Calculated properties

Task: estimate the rev-vdW-DF2 result for CH2ClF [P21].
Answer: volume 13 Å³/atom
In experiments on CH2ClF (P21), the volume is 13.39 Å³/atom (30 K, diffraction).

Task: estimate the r²SCAN+rVV10 result for a (100)-oriented surface of AlNaTe2 [I4/mcm].
Answer: surface energy 0.3 J/m2